gamma-K2CO3: calculated and measured properties

Volume. Calculations give 15.7 Å³/atom with GGA-PBEsol, 15.45 Å³/atom with r2SCANh, 15.03 Å³/atom with r2SCAN+rVV10, 15.51 Å³/atom with PET-MAD-S 1.6 (machine-learned potential) and 15.5 Å³/atom with r²SCAN. Measurements give 15.71 Å³/atom (diffraction) and 15.66 Å³/atom (diffraction).